Simulation summary

Crystal	Symmetry	System	measured	Functional	Remark	Result
PtCoO₂ delafossite	-	+4.5% shear strain between [1-100] and [11-20]	-	optB88-vdW	-	density of states within about 0.2 eV of the Fermi level 0.222 states/eV per atom; mean Fermi velocity 5.042 10⁵ m/s; energy relative to the unstrained cell 6.264 meV/atom; shear stress 4.360 GPa
Au2Al	P-62m	-	Au2Al (phase not stated): resistivity 13.1 μΩ cm	DFT-PBEsol	doubtful	phonon-limited resistivity at 300 K 19.7 μΩ cm
scheelite-type strontium molybdate	-	-	-	DD-RSH-CAM	-	calculated smallest direct gap 7.027 eV
Rb₂Ag₂SeTe	P-6m2	-1% biaxial strain in the (10-10) plane	-	hybrid DFT (HSE06)	-	lattice constant c 10.12 Å; density 5.078 g/cm³; mean distance to the nearest neighbour 3.020 Å; shortest distance from Se to its first shell of neighbours 2.711 Å; longest distance from Se to its first shell of neighbours 2.730 Å; strain normal to the (10-10) plane 0.590 %
W3V	Cmmm	-	-	r²SCAN+rVV10	-	volume 15.2 Å³/atom
CsMg₄PAs₂	P4/mmm	at 3 GPa	-	hybrid DFT (HSE06)	-	lowest optical phonon at the zone centre (negative if imaginary) 58.15 cm⁻¹
BeHg₃TeS₃	R3m	-	-	hybrid DFT (HSE06)	-	calculated band gap 1.21 eV
nickel disilicide (NiSi₂)	P4/mmm	-	NiSi2 (Fm-3m): volume 13.17 Å³/atom (diffraction)	PET-OMat-S (machine-learned potential)	-	volume 13.1 Å³/atom
Zn2Al	C2/m	-	-	PET-OMAD-S (machine-learned potential)	doubtful: it relaxed to a cell whose proportions differ from the given one's by over 8%	formation energy 0.02 eV/atom
lutetium oxide LuO₃	Cmcm	+2% biaxial strain in the (001) plane	-	DFT (r2SCAN)	without LO-TO splitting	highest zone-center phonon frequency 1180 cm-1
Sc-Ir-In compound ScIr₂In	Fm-3m	-	-	r²SCAN+rVV10	-	formation energy -0.76 eV/atom
Nb2ZrTiS4Se4	C2/m	-	-	r²SCAN+D3(BJ)	without LO-TO splitting	highest zone-center phonon frequency 359 cm-1